We ran r2SCAN on LaCeO2 [P-6m2, no. 187] and found that its largest atomic moment is 1.06 μB, its magnetisation is 0.33 T, its size of the spin polarisation at Fermi level is 13 % and its lead of parallel spins over the best other order is 14 meV per magnetic atom.
We ran r2SCAN on Ti4NbC4N [I4/m, no. 87] and found that its shear modulus is 209 GPa and its Young's modulus is 501 GPa. In experiments on Ti4NbC4N (alloy, Fm-3m), the Young's modulus is 470 GPa (sound velocity).